Calculations on CaIrO3 in P21/c (pH: 7) with a Pourbaix diagram (r2SCAN, with tabulated energies of ions and oxides) yield a driving force to decompose in water at pH 7 and 1.23 V of 0.30 eV per atom, a share of its atoms other than O and H that dissolve or leave as gas at pH 7 and 1.23 V of 50 % and a volume of the solids with oxygen that it turns into at pH 7 and 1.23 V, over its own of 0.6.

Calculations on Mg3Rh2Pd2Bi(001) in P4/nmm with RPBE yield an adsorption energy of H by RPBE of -0.44 eV.

Calculations on the (301) surface of Ba16Ga6O in C2 with r2SCAN meta-GGA yield a surface energy of 0.4 J/m².

Calculations on Sc5Hg2B8 in Immm with r2SCAN meta-GGA yield a theoretical band gap of 0.0 eV.

Calculations on ordered Ga0.25Al0.75P in P6_3mc with HSE06 hybrid DFT yield a volume of 21 Å³ per atom.

With r2SCAN+rVV10, we obtain for GaSe in P-62c a volume of 25 Å³ per atom. Experiment gives GaSe (P63/mmc) a volume of 24.13 Å³/atom (diffraction).

With r2SCAN meta-GGA, we obtain for ScTi3N4 in Cmmm a density of 5.15 g/cm³, an energy above competing phases of 11 meV/atom, a cohesive energy of 6.64 eV/atom and a states at Fermi level of 0.38 per eV per atom.

With r2SCAN meta-GGA, we obtain for MgRhIr2O8(010) in Immm a work function of 6.5 eV.

With r2SCAN+rVV10, we obtain for Ti4C3Sb2(0001) in P6_3/mmc a work function of 4.6 eV.

With r2SCAN+rVV10, we obtain for Bi2Po in P2_1/m a density of 8.88 g/cm³, an energy above competing phases of 146 meV/atom, a cohesive energy of 2.47 eV/atom and a states at Fermi level of 0.17 per eV per atom.

With r2SCAN meta-GGA, we obtain for Zr36Ni11BiN12(001) in Pm (spin polarisation off) a surface energy of 1.7 J/m².

Calculations on GaGeSe in R-3m with r2SCAN+rVV10 yield a bulk modulus of 39 GPa.